Computed values

rhombohedral AlF3, +2% (0001) biaxial strain by PBE → mean atomic volume 12.0 Å³/atom [measured: unstrained AlF3 (R-3c): volume 10.92 Å³/atom (diffraction)]
Hf2BiKO6 (space group Pmm2) by BLYP → mean atomic volume 14.8 Å³/atom
body-centered cubic Mo, +2.4% (001) biaxial strain by PET-OMAD-S (machine-learned potential) → mean atomic volume 15.8 Å³/atom [measured: unstrained Mo (Im-3m): volume 15.58 Å³/atom (diffraction)]
BiSbS2 (space group P3m1) by LDA → mean atomic volume 24.8 Å³/atom
SnRh2Ir (space group I4/mmm), +1.2% uniaxial strain parallel to [001] by MACE-MPA-0 (machine-learned potential) → mean atomic volume 15.4 Å³/atom
wurtzite InSb (space group P63mc) by PBEsol → mean atomic volume 34.2 Å³/atom [measured: InSb (F-43m): volume 33.85 Å³/atom (diffraction)]
TlNaO2 (space group R-3m) by PET-OMat-S (machine-learned potential) → mean atomic volume 14.1 Å³/atom
BiF3 (space group Fm-3m) by PBEsol → mean atomic volume 11.6 Å³/atom [measured: volume 12.09 Å³/atom (295 K, diffraction)]
MnKF3 (space group P4/mmm) by optB88-vdW → mean atomic volume 14.8 Å³/atom [measured: MnKF3 (Pm-3m): volume 14.68 Å³/atom (240 K, diffraction)]
Hf2N2S (space group P-3m1) by r2SCAN → mean atomic volume 14.1 Å³/atom
Ga2BAl3N6 (space group P31m), -1% (0001) biaxial strain by PBEsol → mean atomic volume 9.7 Å³/atom
CaPbSb4O12 (space group P-31m) by MACE-MPA-0 (machine-learned potential) → mean atomic volume 14.6 Å³/atom
rock-salt LuS (space group Fm-3m) by PBE → mean atomic volume 19.4 Å³/atom [measured: volume 19.12 Å³/atom (diffraction)]
In2Ti4CN (space group P-3m1), -1.5% uniaxial strain parallel to [11-20] by PBEsol → mean atomic volume 14.3 Å³/atom
PbBaAsI (space group Pmm2) by TPSS → mean atomic volume 51.5 Å³/atom
BaSb2 (space group P21/m), -1.5% (001) biaxial strain by PET-OMat-S (machine-learned potential) → mean atomic volume 36.1 Å³/atom
CuGeSb2Te5 (space group P3m1), -1.5% uniaxial strain along [1-100] by rev-vdW-DF2 → mean atomic volume 28.1 Å³/atom
ordered Sn0.25Si0.75 (space group Fmm2), -1.5% (010) biaxial strain by SevenNet-l3i5 (machine-learned potential) → mean atomic volume 24.6 Å³/atom
PdLaSb2 (space group P4/nmm) by PBEsol → mean atomic volume 24.8 Å³/atom
AlGaCu3Ce (space group P2/m), -1.2% (010) biaxial strain by PET-OMat-S (machine-learned potential) → mean atomic volume 16.0 Å³/atom
PdFeB (space group Ima2) by PET-OMat-S (machine-learned potential) → mean atomic volume 10.7 Å³/atom
LaYCu2Sb4 (space group P4mm) by MACE-MPA-0 (machine-learned potential) → mean atomic volume 24.2 Å³/atom
spinel Co3O4, at 8 gigapascals by PBEsol → mean atomic volume 8.8 Å³/atom [measured: Co3O4 (Fd-3m) at ambient pressure: volume 9.37 Å³/atom (diffraction)]
ZrTe2 (space group Fd-3m) by PBEsol → mean atomic volume 29.8 Å³/atom
BaSnN3 (space group Pm-3m), at 6 GPa by LDA → mean atomic volume 14.1 Å³/atom
AlGaInSb3 (space group Cm) by MACE-MPA-0 (machine-learned potential) → mean atomic volume 31.7 Å³/atom
Ni3CdCs4F12 (space group R-3m), +3.6% (0001) biaxial strain by PBEsol → mean atomic volume 17.1 Å³/atom [measured: unstrained Ni3CdCs4F12 (R-3m): volume 16.70 Å³/atom (diffraction)]
AlIn4BAs6 (space group C222) by PBE → mean atomic volume 25.3 Å³/atom
Ti2PbSrO6 (space group I-42m), -1% (001) biaxial strain by PET-OMAD-S (machine-learned potential) → mean atomic volume 11.8 Å³/atom
MnCd2O4 (space group Fmmm) by MACE-MPA-0 (machine-learned potential) → mean atomic volume 12.0 Å³/atom
CuRuWTi (space group P4mm) by PBEsol → mean atomic volume 14.0 Å³/atom
InBa2SbSe5 (space group Cmc21), -1.5% (001) biaxial strain by LDA → mean atomic volume 28.2 Å³/atom [measured: unstrained InBa2SbSe5 (Cmc21): volume 29.56 Å³/atom (153 K, diffraction)]